Sc4AlN5 (I4/mmm) | DFT (PBE) | lowest q = 0 optical phonon frequency ν$_{opt}$ (minus sign if imaginary): -86.92 cm⁻¹
TiZrO4 (I-4m2) | PBE0 | computed smallest direct gap: 4.717 eV; vs experimental value: TiZrO4 (alloy, Pbcn): band gap = 3.65 eV (diffuse reflectance at room temperature)
Fe$_{3}$Sn (P6$_{3}$/mmc), spins alternating (0001) planes | DFT (PBEsol) | atomic volume: 13.1 Å³ per atom; vs experimental value: Fe3Sn (P63/mmc): volume = 13.98 Å³/atom (diffraction)
BaSrTi2O6 (Cm), +1.6% biaxial strain in the (010) plane | DFT (PBEsol) | atomic volume: 12.6 Å³ per atom
Al$_{5}$PAs$_{4}$ (Cm) | MACE-MPA-0 (machine-learned potential) | enthalpy of formation: -0.51 eV/atom
Lu$_{2}$GaAlO$_{6}$ (Cm) | DFT (PBE) | mass per unit volume: 7.497 g/cm3 | mean nearest-neighbor separation: 1.937 Å | unit-cell edge length a: 12.28 Å | unit-cell parameter b: 3.278 Å | unit-cell edge length c: 5.991 Å | angle between the a and c axes of the conventional cell: 94.23 deg
InGaAs$_{2}$ (P3m1) | DFT (PBEsol) | C44: 25.93 GPa
AuCuSn$_{2}$ (P$\bar{6}$m2), -1% uniaxial strain along [1-100] | DFT (PBE) | DOS near E$_{F}$ (about ±0.2 eV): 0.340 states/eV per atom
brookite TiO$_{2}$ (Pbca), -3% uniaxial strain along [001], other dimensions held | DFT (LDA) | computed smallest direct gap: 2.174 eV; vs experimental value: unstrained TiO2 (brookite, Pbca): band gap = 3.2 eV (direct)
PbHgSe$_{2}$, 2D slab, +0.75% biaxial strain in its plane | DFT (PBEsol) (remark: without LO-TO splitting) | highest optical phonon frequency at Γ: 164 cm⁻¹
SnWO$_{5}$ (I4mm) | PET-OMAD-S (machine-learned potential) (remark: without LO-TO splitting) | highest optical phonon frequency at Γ: 1009 cm⁻¹
Cu$_{2}$AlGaO$_{4}$ (P$\bar{3}$m1) | DFT (LDA) (remark: doubtful) | m$_{h}$* (harmonic average over directions): 3.807 m_e
ZrTiSi$_{2}$ (Pmn2$_{1}$), +1% biaxial strain in the (001) plane | DFT (PBEsol) | DOS near E$_{F}$ (about ±0.2 eV): 0.289 states/eV per atom | elastic strain energy: 2.699 meV/atom | direction-averaged in-plane stress σ$_{ip}$ (positive for tension): 3.160 GPa
CdZn$_{2}$Se$_{3}$ (P3m1) | DFT (r2SCAN) | computed E$_{g}$: 1.32 eV
Mg$_{6}$ZnSn (P4/mmm) | SevenNet-0 (machine-learned potential) | Hill shear modulus: 7.99 GPa | E$_{Hill}$: 22.50 GPa | C11: 54.61 GPa | C12: 32.64 GPa | C13: 33.73 GPa | C33: 54.19 GPa
NiMn (R-3m) | DFT (PBE) (remark: doubtful) | DOS near E$_{F}$ (about ±0.2 eV): 1.636 states/eV per atom | ⟨v$_{F}$⟩: 2.835 10⁵ m/s